formula; space group; system; theory; remark; volume per atom [Å³/atom]; experimental value
CoAl2; Fm-3m; -; SCAN; -; 15; -
post-aragonite calcium carbonate; -; -; PET-OMat-S (machine-learned potential); -; 11; CaCO3 (R-3c): volume 12.14 Å³/atom (diffraction)
Sc2NaInSe4; P2/m; -; DFT (LDA); -; 23; -
WMoPAs3; Cm; -; DFT-PBEsol; -; 16; -
Cu2MgSnS3Se; Cc; -; DFT-r2SCAN; -; 20; -
TiAuAl; P6_3/mmc; under biaxial strain of +1.5% in the (10-10) plane; DFT-HSE06; -; 17; -
MgCo6GaC2; Fm-3m; spins alternating (111) planes; DFT-r2SCAN; -; 11; -
BaCdAsF; P4/nmm; uniaxial [001] strain of -1.5%; PET-MAD-S 1.6 (machine-learned potential); -; 23; -
W2Ta3C5; R-3m; -; PET-OMAD-S (machine-learned potential); -; 11; -
HfTiSi; P4/nmm; -; DFT-r2SCAN; -; 17; -
Sr4Ga2C; I4_1/amd; -; DFT-PBEsol; -; 29; -
Mg6CuGa2; P-62m; -; DFT-r2SCAN; -; 19; -
YScGaN3; Imm2; -; DFT-r2SCAN; -; 12; -
MgZn3Te4; P3m1; -; PET-OMat-S (machine-learned potential); -; 31; -
AlMoCo10; R-3; -; SevenNet-l3i5 (machine-learned potential); -; 11; -
pyrochlore lanthanum zirconium oxide; -; under biaxial strain of -1% in the (001) plane; DFT-PBEsol; -; 14; unstrained La2Zr2O7 (Fd-3m): volume 14.35 Å³/atom (diffraction)
HfTiCSi; R3m; -; DFT-r2SCAN; -; 14; -
Ca4Bi2O; I4/mmm; -; PET-MAD-S 1.6 (machine-learned potential); -; 26; -
Ga2B3N3P2; I-4m2; -; DFT-PBEsol; -; 10; -
SNF; P-421c; at 2 GPa; r²SCAN+D3(BJ); -; 13; -
Zr2TiMoN4; P2/m; under biaxial strain of -1.5% in the (100) plane; DFT-PBEsol; -; 10; -
GeAs2S2Te2; Imm2; -; DFT-r2SCAN; -; 25; -
molybdenum(III) fluoride (MoF3); Pm-3m; -; DFT (LDA); doubtful; 15; volume 14.81 Å³/atom (diffraction)
TaVMn; Imma; -; DFT-PBEsol; -; 14; -
Mg6Pd2AlGa; Pmm2; uniaxial [010] strain of +0.5%; SevenNet-0 (machine-learned potential); doubtful: it relaxed to a cell whose proportions differ from the given one's by over 8%; 20; -
Zr3Co2Cu; P4/mmm; -; SevenNet-0 (machine-learned potential); -; 17; -
UAu2Si2; P4/nmm; -; DFT-PBEsol; not the ground state; 18; -
open-framework elemental silicon (Si24); -; -; GFN1-xTB (tight binding); -; 24; Si (Fd-3m): volume 20.02 Å³/atom (298 K, diffraction)
Cd2HgZnS4; R3m; -; DFT-HSE06; -; 24; -
SrPbGe2O6; Fm-3m; -; SevenNet-0 (machine-learned potential); -; 12; -
CoCu2O3; Cmmm; -; MACE-MPA-0 (machine-learned potential); not the ground state; 10; CoCu2O3 (Pmmn): volume 9.98 Å³/atom (diffraction)
Pd2In; C2/m; -; DFT-r2SCAN; -; 16; -